Computed values

Formula; Space group; System; lab value; Method; Remark; Result
titanium tin sulfide (TiSnS4); -; 2D slab, under an in-plane biaxial strain of -1%; -; DFT (PBE); -; E_vac − E_VBM 6.33 eV
GeSiO4; Cm; -; -; DFT (PBEsol); doubtful; hole effective mass mh* harmonically averaged over directions 4.342 m0
chromium aluminum carbide (Cr4AlC3); P6_3/mmc; -; -; DFT (PBE); -; max. atomic spin moment ms 1.240 Bohr magnetons
cubic La2O3; Ia-3; -; La2O3 (P-3m1): highest zone-centre phonon = 408 cm⁻¹ (single crystal, Raman spectroscopy); DFT (PBEsol); without LO-TO splitting; ω_max(Γ) 508 cm⁻¹
Pt3CoNi8 intermetallic; Pmmm; -; -; EAM (force field); -; minimum optical phonon frequency ω_min at the Γ point (imaginary modes negative) 76.35 cm⁻¹
γ-TiAl; P4/mmm; -; -; DFT (PBE); -; cell volume per atom 16.2 Å3/atom
Zn2AsBr; P3m1; +3% biaxial strain in the (11-20) plane, other dimensions held; -; DFT-LDA; -; "average nearest-neighbor distance 2.422 Å; minimum first-shell distance around Br 2.629 Å; first-shell Br bond distance (max.) 3.152 Å"
bismuth manganese iron oxide (Bi2MnFeO6); R3; -; -; DFT (PBE); -; cell volume per atom 12.3 Å3/atom
Ti2SeS; Pmm2; ε_biax = +1.2% in the (010) plane; -; DFT-LDA; doubtful; density of states within about 0.2 eV of the Fermi energy 0.202 states/eV per atom
Co4GeTi; P-6m2; under 5 GPa pressure; -; r2SCAN meta-GGA; -; density of states within about 0.2 eV of the Fermi energy 0.870 states/eV per atom
AlGa3SbP3; R3m; cell parameters taken from AlGa3AsP3; -; r2SCAN meta-GGA; -; conduction-band effective mass 0.23 m0
MoCo2Ni intermetallic; Pmm2; cell parameters taken from MnCo2Ni; -; DFT (PBE); -; "average nearest-neighbor distance 2.421 Å; average distance from the Mo site to its 12 nearest neighbors 2.529 Å"
elpasolite Cs2LiLaCl6; Fm-3m; cell parameters taken from Cs2LiYCl6; -; DFT (PBE); -; "average nearest-neighbor distance 2.814 Å; average distance from the La site to its 6 nearest neighbors 2.755 Å"
Zr2Nb3C2N3; Cm; under uniaxial strain of +1.5% in the [100] direction; -; DFT (PBE); doubtful: it includes the strain energy of another functional's geometry; E_strain -1.479 meV/atom
tin rhenium telluride (SnReTe4); P3m1; -; -; rev-vdW-DF2; -; formation energy 0.16 eV atom⁻¹
bismuth manganese vanadium oxide (BiMn2VO7); Cm; ε_biax = -1% in the (001) plane; -; LAK; -; conduction-band effective mass 1.22 m0
orthorhombic YBa2Cu3O7; -; +0.75% shear deformation between [010] and [100]; -; DFT (PBEsol); -; calculated band gap 0.00 eV
D03 Fe3Al; -; -; -; DFT (PBE); -; cell volume per atom 11.8 Å3/atom
Sr4Bi3 intermetallic; I-43d; -; -; DFT (PBE); -; formation energy -0.90 eV atom⁻¹
BaSrIn4P4; P-3m1; -; -; PET-OMat-S (machine-learned potential); -; minimum optical phonon frequency ω_min at the Γ point (imaginary modes negative) 38.47 cm⁻¹
Hg6Si2O7; C2/m; -0.5% uniaxial strain along [010]; unstrained Hg6Si2O7 (C2/m): volume = 16.74 Å³/atom (diffraction); CHGNet 0.3.0 (machine-learned potential); -; cell volume per atom 18.7 Å3/atom
copper indium iodide (CuInI4); P-3m1; -; -; PBE+D3(BJ); -; cell volume per atom 31.4 Å3/atom
strontium calcium titanium oxide (SrCaTi2O6); I-42m; ε_biax = -4.5% in the (001) plane; -; DFT (PBE); doubtful; conduction-band effective mass 1.02 m0
barium lead hafnium oxide (BaPbHf2O6); P4/mmm; ε_biax = -3% in the (001) plane; -; PBE0@PBE; -; calculated minimum direct energy gap 5.449 eV
Fe4InAlB4; Cmmm; -; -; PET-OMat-S (machine-learned potential); "not the ground state; without LO-TO splitting"; ω_max(Γ) 921 cm⁻¹
VSnS4; P-3m1; +1% uniaxial strain along [1-100]; -; DFT-LDA; -; net spin moment 0.17 μB per atom
In4TeSeS2; -; 2D slab, uniaxial ΔL/L0 = -2% along the in-plane direction orthogonal to a shortest lattice vector; -; GLLB-SC; -; hole effective mass mh* harmonically averaged over directions 0.299 m0
anti-NiAs-type NbN; -; -; -; r2SCAN meta-GGA; -; "total DOS at the Fermi energy 0.178 states/eV per atom; mean Fermi velocity ⟨vF⟩ 4.712 10⁵ m/s"
niobium tin platinum sulfide (NbSnPtS6); Cm; (010) in-plane biaxial strain of -2.4%, no out-of-plane cell relaxation; -; PBE+D3(BJ); -; "average nearest-neighbor distance 2.426 Å; minimum first-shell distance around Nb 2.339 Å; first-shell Nb bond distance (max.) 2.598 Å"
calcium titanium tin oxide (Ca2TiSnO6); P4/mmm; -; -; r2SCAN meta-GGA; -; "cell length a 3.950 Å; c 7.869 Å; D_calc 4.635 g/cm3; average nearest-neighbor distance 2.101 Å; minimum first-shell distance around Sn 1.975 Å; first-shell Sn bond distance (max.) 2.034 Å"
CSi3; P-4m2; -; -; DFT (PBEsol); -; cell volume per atom 14.6 Å3/atom
AgAl intermetallic; Pmmn; -; -; DFT (PBE); -; total DOS at the Fermi energy 0.232 states/eV per atom